formula	space group	system	theory	remark	result	lab value
SnSi11	Cm	ε_[001] = -1.5%, uniaxial	DFT (PBE)	doubtful	mean electron effective mass 0.27 electron masses	-
CuZr2	I4/mmm	-	PET-OMAD-S (machine-learned potential)	-	volume 18.7 Å³ per atom	volume 19.33 Å³/atom (diffraction)
NaZnHBr2	Pmmm	P = 10 GPa	MACE-MPA-0 (machine-learned potential)	-	volume 16.8 Å³ per atom	-
TaNb3Bi4	Pmm2	at 6 GPa	DFT (PBE)	-	volume 22.1 Å³ per atom	-